Calculated properties

Nb2CAs MAX phase (space group P6_3/mmc, hexagonal) | PBE0 | stiffness matrix element C33: 414 GPa | stiffness matrix element C44: 193 GPa | stiffness matrix element C66: 138 GPa
zinc-blende ZnS (space group F-43m) | vdW-DF3-opt2 | a-axis lattice constant: 5.400 angstrom; vs observed: a = 5.41 Å (quoted from Landolt-Börnstein)
zinc-blende AlP (space group F-43m, cubic) | LAK | computed min. direct gap: 4.39 eV; vs observed: smallest direct gap 3.6 eV (298 K)
elpasolite Cs2NaBiCl6, based on the r²SCAN-rVV10 crystal structure | LC-ωPBE | computed band-gap energy: 9.54 eV; vs observed: optical gap 3.42 eV (UV-vis absorption)
α-GeSe (space group Pnma), on the r2SCAN+rVV10 structure | an optimally tuned hybrid with spin-orbit coupling | computed band-gap energy: 1.37 eV; vs observed: band gap 1.16 eV (orthorhombic)
CdI2-type VCl2 | SCAN | heat of formation: -1.78 eV per atom; vs observed: formation enthalpy -108 kcal/mol (298 K)
rock-salt MnO | PBE+D3 (remark: D3 may have made this false) | volume per atom: 11.1 Å³ per atom; vs observed: volume 10.98 Å³/atom (diffraction)
fcc Cu | revPBE+D3 | incompressibility: 180 GPa; vs observed: bulk modulus 137 GPa (300 K)
NaInTe2 (space group I4/mcm, tetragonal) | vdW-DF-cx | a-axis lattice constant: 8.237 angstrom | unit-cell parameter c: 7.162 angstrom; vs observed: a = 8.33 Å
pyrite-type SiP2 (space group Pa-3, cubic) | r²SCAN-L | volume per atom: 15.7 Å³ per atom; vs observed: volume 15.36 Å³/atom (diffraction)
TlAsSe2 (space group P21/c), on the r2SCAN+rVV10 structure | mBJ | computed band-gap energy: 1.26 eV
zinc-blende GaP | revPBE | volume per atom: 21.3 Å³ per atom; vs observed: volume 20.24 Å³/atom (diffraction)
CrB-type PrNi | optB88-vdW | a-axis lattice constant: 3.849 angstrom | unit-cell parameter b: 10.611 angstrom | unit-cell parameter c: 4.349 angstrom; vs observed: a = 3.831, b = 10.543, c = 4.369 Å (diffraction, on the paper's own axes)
BaMn2P2 (space group I4/mmm) | DFT-PBE | longitudinal elastic wave velocity: 4.52 km/s | shear-wave speed: 2.74 km/s | ΘD: 330 K; vs observed: Debye temperature 348 K (ThCr2Si2-type tetragonal, single crystal, calorimetric, low-temperature heat capacity)
monoclinic Sr2CaWO6, r²SCAN-relaxed geometry | G0W0 from r²SCAN, plus r²SCAN's shift by spin-orbit coupling | computed band-gap energy: 5.20 eV; vs observed: band gap 3.6 eV (powder, diffuse reflectance)
skutterudite EuOs4Sb12 | r²SCAN+rVV10, corrected for spin-orbit coupling | heat of formation: -0.21 eV per atom
YbFe2O4 (space group R-3m, rhombohedral) | DFT-PBE | longitudinal elastic wave velocity: 5.57 km/s | shear-wave speed: 2.71 km/s | ΘD: 389 K
pyrophanite (MnTiO3) | revTPSS (remark: without LO-TO splitting) | highest Γ-point phonon frequency: 635 cm^-1; vs observed: highest zone-centre phonon 684 cm⁻¹ (ilmenite, ceramic, 300 K, Raman spectroscopy)
rock-salt RbI | revTPSS | longitudinal elastic wave velocity: 2.13 km/s | shear-wave speed: 1.19 km/s | ΘD: 101 K; vs observed: longitudinal speed of sound 2.231 km/s (NaCl structure, polycrystal, derived from elastic constants and density, VRH average), transverse speed of sound 1.198 km/s (298 K), Debye temperature 107.8 K (NaCl structure, 0 K, from elastic constants, low-temperature limit)
Ba2GdInSe5 (space group Cmc21) | hybrid DFT (HSE06) | heat of formation: -1.84 eV per atom
α-quartz-type GaAsO4 (space group P3_121, trigonal) | DFT (r2SCAN) | binding energy per atom relative to free atoms: 4.45 eV per atom
YGa (space group Cmcm, orthorhombic) | r²SCAN+rVV10 | volume per atom: 23.6 Å³ per atom; vs observed: volume 23.79 Å³/atom (diffraction)
rhombohedral PrAlO3 | DFT (r2SCAN) | heat of formation: -3.56 eV per atom
diamond-cubic Ge (space group Fd-3m) | HSE06+D3 | shear modulus (isotropic average): 58.5 GPa | isotropic modulus of elasticity E: 141 GPa | isotropic transverse contraction ratio: 0.202 | stiffness matrix element C11: 135 GPa | stiffness matrix element C12: 50.5 GPa | stiffness matrix element C13: 50.5 GPa; vs observed: shear modulus 56.4 GPa (isotropic-solid value), Young's modulus 131.6 GPa (isotropic aggregate from single-crystal elastic data), Poisson's ratio 0.26 (diamond, 300 K), C11 129 GPa (diamond), C12 47.9 GPa (diamond, single crystal)